First-principles data

Task: estimate the DFT-LDA result for ZrSe2 (P-3m1) (-4.5% uniaxial strain along [11-20]).
Answer: calculated band gap 0.00 eV
Measurements on unstrained ZrSe2 (1T, P-3m1) find a band gap of 1.2 eV.

Q: What does HSE06@PBE give for In3GaAl2N6 (indium gallium aluminum nitride) (Cm, no. 8) (-3% uniaxial strain along [100])?
A: The calculated band gap is 1.74 eV.

Q: What does bond-order (force field) give for ordered Cd0.5Zn0.5Te (P3m1, no. 156) (at 3 GPa)?
A: The lowest optical phonon at the zone centre (negative if imaginary) is 61.50 cm⁻¹.

Task: estimate the DFT (PBE) result for ordered Au3Sn0.5Ge0.5 (Pmm2, no. 25).
Answer: formation energy -0.02 eV/atom

Q: What does HSE06@PBE give for RbLiSr2Cl6 (rubidium lithium strontium chloride) (P4/mmm, no. 123) (at 3 GPa)?
A: The calculated smallest direct gap is 5.520 eV.

Q: What does PET-OMat-S (machine-learned potential) give for Al3Nb3As8 (aluminum niobium arsenide) (P-6, no. 174)?
A: The formation energy is 0.01 eV/atom.

Q: What does SevenNet-l3i5 (machine-learned potential) give for La6ZnInC2 (lanthanum zinc indium carbide) (P4/mmm, no. 123)?
A: The formation energy is -0.27 eV/atom.

Task: estimate the RPBE result for Ag2CO3 (C2/m).
Answer: volume 15.2 Å³/atom
Experiment gives Ag2CO3 (P21/m) a volume of 12.57 Å³/atom (diffraction).